DFT results

one Sr atom on unsupported monolayer h-BN with one missing N atom was studied in RPBE on r2SCAN+rVV10 geometries (remark: the same calculation in r2SCAN+rVV10 missed its lab check), where its E_bind at the most favourable binding site, free-atom reference, positive when bound equals 0.90 eV, its energy of the transition state for crossing the sheet, with the free atom as zero equals 5.01 eV, its lowest-energy-site energy with respect to an adatom on the pristine monolayer equals -1.04 eV and its ETS for penetration vs. adatom on the pristine sheet equals 4.88 eV. Within B3LYP-D4/C-PCM with no outer waters, [HfF3(OH)2(H2O)]⁻(aq) (octahedral, singlet) is found to have a length of the shortest Hf–F bond of 2.023 Å, a d_max(Hf–F) of 2.038 Å, a shortest hafnium–hydroxide bond length of 2.021 Å, a maximum Hf–O bond length to a hydroxide ligand of 2.053 Å and a Hf–O(H2O) bond length of 2.365 Å. the gas-phase reaction MgCpH → MgCp + H was studied in PBE0-D3(BJ), where its d(Mg-H) to the leaving ligand in the reactant equals 1.696 Å, its cumulative Wiberg-Mayer bond order of the leaving ligand to the remaining fragment equals 0.67, its relaxed force constant of the breaking bond equals 151 N/m, its Bader charge of the leaving ligand in the reactant equals -0.75 e and its bond snapping energy (electronic, unrelaxed fragments) equals 290 kJ mol⁻¹. the gas-phase dissociative electron attachment e⁻ + IrMeCl → IrCl + CH3⁻ was studied in PBE0-D3(BJ)//ωB97X-D3(BJ) (remark: not checked against measurements; a ground state's spin is unsure), where its thermodynamic threshold energy at 0 K equals 2.76 eV. Within scalar-relativistic LDA, an isolated pair of neutral Li and Sc atoms (lowest electronic state found, relative to the separate atoms) (remark: not checked against measurements) is found to have an interatomic potential at 0.07 Å of 8108.7 eV, an interatomic potential at 0.1 Å of 4815.5 eV, an interatomic potential at 0.125 Å of 3401.0 eV, an interatomic potential at 0.15 Å of 2530.5 eV, an interatomic potential at 0.2 Å of 1542.9 eV and an interatomic potential at 0.25 Å of 1005.8 eV. Within r2SCAN ΔSCF on HSE06 geometries, the mean line of the regular As atoms inside the GaAs in a stack of HfO2/GaAs(110) (remark: one small model of the interface) is found to have an As 3d core-level shift vs. AsH3 gas (solid BE from the GaAs VBM, gas BE from the vacuum level) of -8.25 eV. Rh at the Hf position (RhHf) in monoclinic hafnium zirconate (Pc) (an ordered alloy, in its lowest form at each charge) was studied in hybrid DFT (HSE06) (remark: the supercell may bias an open shell's anisotropy; not checked against measurements), where its change in defect formation energy at -1.5% volumetric strain under hydrostatic deformation, charge state 0 equals -17 meV, its change in defect formation energy at +1.5% volumetric strain under hydrostatic deformation, charge state 0 equals 4 meV, its E_form(ε_biax = -2%) − E_form(ε_biax = 0), (001) plane, q = 0 equals -57 meV, its E_form(ε_biax = +2%) − E_form(ε_biax = 0), (001) plane, q = 0 equals -37 meV, its formation energy relative to the unstrained crystal at -1% strain under [100] uniaxial stress, defect charge 0 equals 21 meV and its formation energy relative to the unstrained crystal at +1% strain under [100] uniaxial stress, defect charge 0 equals -35 meV. the second transition state in the aqueous cleavage of the Si-O bond of Si(OH)2-O in the ring Si(OH)2O(Si(OH)2O)2 (a cluster model of strained SiO2) by H3PO4 (3 further explicit waters, etchant at 1 mol/L, associative path; at this point: Si-O breaks and 3 H transfers) was studied in B3LYP-D4/C-PCM, where its distance between the central Si and the leaving O equals 2.063 Å and its unsigned wavenumber of the imaginary mode equals 782 1/cm. P on Ta's site in θ-TaN (P-6m2) was studied in DFT (r2SCAN) (remark: not checked against measurements), where its lowest principal elastic dipole moment (positive sign: defect expands the lattice) equals 0.8 eV, its intermediate principal elastic dipole component (sign convention: positive = expansive) equals 1.5 eV and its P1 (elastic dipole principal values ordered P1 ≥ P2 ≥ P3, positive for dilatation of the crystal) equals 2.6 eV. Within DFT (r2SCAN), orthorhombic Lu5Au2Te2 (Cmce) (axes b < c < a) (remark: without dispersion, so weakly bound layers or chains may lie too far apart) is found to have an a-axis lattice constant of 15.095 Å, a unit-cell parameter b of 7.797 Å and a lattice constant c of 7.808 Å. Experiment gives it a = 15.056, b = 7.749, c = 7.755 Å (293 K, diffraction, on the paper's own axes). Within ωB97X-D3(BJ), gaseous AlH3(NH3) (name: amminetrihydridoaluminium) is found to have an E_ZPE of 1.613 eV, a minimum harmonic frequency ω_min of 129 1/cm and a harmonic wavenumber of the highest-frequency mode of 3611 1/cm. the reaction WH2Cp2* + H* → WH2(Cp)* + CpH* on W(110) was studied in harmonic transition-state theory on RPBE//rev-vdW-DF2 (remark: the barrier may be far too high, as the path may not begin at the reactant's lowest pose; only an estimate, as no saddle converged), where its log10(kf/s⁻¹) at 200 °C, per site at unit coverages equals -4.3, its log10(kf/s⁻¹) at 300 °C, per site at unit coverages equals -1.3, its log10(kf/s⁻¹) at 400 °C, per site at unit coverages equals 0.8 and its log10 of the reverse rate coefficient in s⁻¹ per surface site at 300 °C, for unit coverages of the reacting species equals -1.4. Within r2SCAN on HSE06 geometries, Si at the Ga position neighboring a Ga vacancy (SiGa–VGa) in wurtzite gallium(III) nitride (charge -1, spin 1/2, about C1 symmetry, nucleus: N with 4 Ga at 1.94 to 1.96 Å, 2.97 Å from the atom with the most spin) (remark: in a test radical the isotropic part was over 25% off the all-electron value) is found to have an isotropic part of the nitrogen-14 hyperfine tensor of 4.99 MHz and a nitrogen-14 anisotropic hyperfine parameter (A∥ − a)/2 of 2.16 MHz. Within scalar-relativistic MP2, a two-atom system of uncharged Be and Ag in free space (lowest electronic state found, head-on collision, by centre-of-mass energy) (remark: not checked against measurements) is found to have a r_min(E = 1000 eV) of 0.3602 Å and a r_min(E = 3000 eV) of 0.2233 Å. Within rev-vdW-DF2, B_Al in Al3Ta(110) (Al termination, depth 5.3 Å) is found to have a perpendicular height of boron measured from the outermost atoms of the clean surface of -5.43 Å, a displacement Δr of B from its nominal lattice site of 0.09 Å, a B–Al NN distance of 2.59 Å, a B–Ta NN distance of 2.78 Å, a Bader charge of the boron atom of -1.17 e and a greatest distance moved by a host atom of 0.21 Å. interstitial H near the interface of amorphous SiO2 on amorphous InGaZnO4 (model 2) (3.1 Å into the amorphous InGaZnO4 from interface 1, bonded to 1 O at charge +1, bonded to 1 Zn at charge -1) was studied in hybrid DFT (HSE06) (remark: one site in one model; shallow levels aren't counted), where its most stable charge state over the full EF range of the a-InGaZnO4 bandgap equals 1 e. hydrogen interstitial in an platinum(111)/amorphous SiO2/platinum(111) stack (10.4 Å from the electrode's outer plane at interface 1, in the amorphous SiO2, 9.9×10¹³ per cm²) was studied in DFT (r2SCAN) (remark: one site in one model), where its charge state q(EF = EF,electrode) equals 1 e, its number of electrons the electrode gains from the defect, from Bader analysis equals 0.58, its Bader effective charge of the H atom (negative = electrons gained) equals 0.66 e and its shortest bond distance from the H atom, to a neighboring O equals 0.970 Å. Within r2SCAN+rVV10, SiH3(NiPr2) adsorbate on the clean (111) surface of nickel (coverage 1.20 per nm², intact) (remark: at best metastable, as a reacted form is lower in r2SCAN+rVV10) is found to have a surface distortion energy of 0.01 eV, a distortion energy of the adsorbate, E_dist,ads of 0.17 eV, an adsorbate-surface interaction energy E_int at the adsorbed geometry of -1.09 eV and a nonlocal vdW term of the adsorption energy of -0.66 eV. Within r2SCAN+rVV10, a slab model of the orthorhombic Pca21 ZrO2 (010) surface (free-standing, 6 cation layers) (polar axis c, with 2 HCl taken up on each face per 27 Å² cell) (remark: not checked against measurements) is found to have a surface stress σs parallel to the 5.08 Å side of the cell (+ tensile, − compressive) of -1.51 N/m, a surface stress σs perpendicular to the 5.08 Å cell vector (negative if compressive) of -1.88 N/m and an absolute value of the shear surface stress τxy with x parallel to the 5.08 Å lattice vector of 0.01 N/m. An In atom (bonded to 6 O; 2.53 Å from the defect) at interstitial H (charge -1; as a hydroxyl; nearest metals In at 2.5 Å, Zn at 2.5 Å, In at 2.6 Å, In at 2.6 Å and Zn at 2.7 Å) in amorphous indium gallium zinc oxide with an atomic ratio of In:Ga:Zn = 2:1:1 was studied in HSE06 on r2SCAN geometries (remark: such values missed their lab check, which had only other elements; a learned potential made the glass; metals trap two of the electrons, and in HSE06 such forms are almost never as stable as charge +1), where its ¹¹⁵In NMR quadrupolar coupling parameter C_Q equals 268 MHz. Within ωB97M-V//PBE0-D3(BJ), the gas-phase reaction AlMeCl2 + HF → AlMeFCl + HCl is found to have an enthalpy of reaction at 298 K of -24.5 kJ mol⁻¹, a G(products) − G(reactants) at 298 K and 1 bar of -28 kJ mol⁻¹, a G(products) − G(reactants) at 500 K and 1 bar of -30 kJ mol⁻¹ and a G(products) − G(reactants) at 700 K and 1 bar of -32 kJ mol⁻¹. Within rev-vdW-DF2, an ordered monolayer of the aminosilane C8H21NSi (O-H* + R-SiMe2(NMe2) → O-SiMe2R* + HNMe2, R = butyl) on β-Si3N4(0001) with surface densities of 6.0 nm⁻² for OH and 6.0 nm⁻² for NH (2 molecules per nm², 1 per cell) (remark: this kind of calculation missed its lab check) is found to have a z_max(molecules) − z_max(uncoated surface), excluding H atoms of 5.1 Å. Within scalar-relativistic r2SCAN, a two-atom system of uncharged Rh and Te in free space (lowest electronic state found, classical scattering by the repulsive part of the potential, Rh striking Te at rest, by laboratory energy) (remark: not checked against measurements) is found to have a Sn at 181 eV of 475 eV Å², a Sn at 542 eV of 937 eV Å², a Sn at 1806 eV of 1750 eV Å² and a Sn at 5419 eV of 2870 eV Å². a single Au adatom on Ru(0001), with a full layer of H in fcc hollows was studied in r2SCAN+rVV10, where its shortest adatom–H bond length at the global-minimum site equals 1.79 Å, its adsorption height at the most stable site, measured from the clean surface's topmost atom equals 1.23 Å, its Bader charge at the lowest-energy site equals -0.07 e and its unsigned Hirshfeld spin moment of the adatom in its ground-state adsorption site equals 0.00 Bohr magnetons. Within r2SCAN+rVV10, Sc_ad on free-standing ML 2H-WS2 is found to have a stable charge state at midgap Fermi level of 1 e. Within r2SCAN on r2SCAN+rVV10 geometries, a free-standing (111) film of 5 cation layers cut from monoclinic (P21/c) HfO2 (with 4 × (O added as a peroxide) on each face per 49 Å² cell) (remark: not checked against measurements) is found to have a surface formation energy (mean of both faces, relative to the crystal and free O2 at 0 K) of 2.2 J/m2, a ΔE vs. bulk m-phase (P21/c) and free O2 at 0 K of 665.1 meV per cation, an energy to add oxygen from O2 to the adsorbate-free film as peroxide, per added atom (negative if downhill) of 0.535 eV and an unsigned vacuum potential jump ΔV_vac between opposite faces of 0.01 eV. the aqueous cleavage of the Si-N bond of Si(NH2)2F-NHSiH3 (a cluster model of silicon nitride) by water (helped by H3PO4) (3 further explicit waters, etchant at 1 mol/L, associative path) was studied in ωB97M-V/SMD//B3LYP-D4 (remark: this method missed its lab check; probably overstates the barrier, as another protonated group would leave first; ωB97M-V's Si-N barriers are far below those from measured etch rates), where its ΔG‡ component at 25 °C from the electronic energy in vacuum equals 92.0 kJ mol⁻¹, its continuum solvation component of the Gibbs free energy barrier at 25 °C equals 3.0 kJ mol⁻¹, its ZPE correction to the activation free energy at 25 °C equals -4.9 kJ mol⁻¹, its thermal enthalpy term ΔH‡_therm of the Gibbs energy of activation at 25 °C equals -0.2 kJ mol⁻¹ and its −TΔS contribution to ΔG‡ at 25 °C equals -0.1 kJ mol⁻¹. Within r2SCAN with semicore states, an In atom (bonded to 5 O at 2.05 to 2.26 Å) in amorphous In-Ga-Zn oxide (In:Ga:Zn = 4:1:1) (defect-free, quenched sample 2) (remark: such values missed their lab check, which had only other elements; a learned potential made the glass) is found to have a ¹¹⁵In NMR quadrupolar coupling parameter C_Q of -381 MHz. an isolated pair of neutral Ag and Sb atoms (lowest electronic state found, classical scattering by the repulsive part of the potential, by centre-of-mass energy) was studied in scalar-relativistic Hartree-Fock (remark: not checked against measurements), where its diffusion cross section at 100 eV equals 5.46 Å², its diffusion cross section at 300 eV equals 3.58 Å², its diffusion cross section at 1000 eV equals 2.00 Å² and its diffusion cross section at 3000 eV equals 1.09 Å². a single H trapped at an O vacancy in amorphous In–Zn–O with an In:Zn cation ratio of 2:1 was studied in DD-PBE0 (remark: a learned potential made the glass; not checked against measurements), where its SD over sites of the vacancy-filling reaction energy per H atom, H2 gas as source, charge 0 before and +1 after filling, EF = E_CBM equals 0.47 eV and its SD over sites of the vacancy-filling reaction energy per H atom, H2 gas as source, charge +2 before and +1 after filling, EF = E_CBM equals 0.51 eV. one Re atom on free-standing monolayer 1T-SnS2 with two S vacancies, one in each face and as close as they can be was studied in RPBE on r2SCAN+rVV10 geometries (remark: not checked against measurements; the top is a crossing of two electronic states), where its trans-sheet penetration energy barrier measured from the as-landed position equals 1.55 eV. Within DFT (r2SCAN), W at the Σ17 (530)[001] symmetric tilt grain boundary in bcc Mo (one solute atom per 0.87 nm²) (remark: only its sign was checked against measurements) is found to have a solute-induced change in the work of separation per solute atom in the Rice-Wang model, lowest-energy site on either fracture surface (negative = embrittling) of -0.02 eV and a Δ(2γ_int), solute at its most stable site on either fracture surface of 0.00 J/m2.